Simulation summary

- VPd2Au (P4/mmm), -1.5% uniaxial strain along [100]: SevenNet-0 (machine-learned potential) (remark: without LO-TO splitting) ω$_{max}$(Γ) 229 cm⁻¹
- Al$_{4}$AsP$_{3}$ (Amm2): GGA-PBEsol (remark: without LO-TO splitting) ω$_{max}$(Γ) 427 cm⁻¹
- Ca3AuN (Pm-3m), -2.4% uniaxial strain along [001]: HSE (remark: without LO-TO splitting) ω$_{max}$(Γ) 388 cm⁻¹
- N (P63/mmc), at 0.5 GPa: MACE-MPA-0+D3(BJ) (machine-learned potential) (remark: without LO-TO splitting) ω$_{max}$(Γ) 2428 cm⁻¹; vs measured: N2 (Pa-3) at ambient pressure: highest zone-centre phonon = 2328 cm⁻¹ (Raman)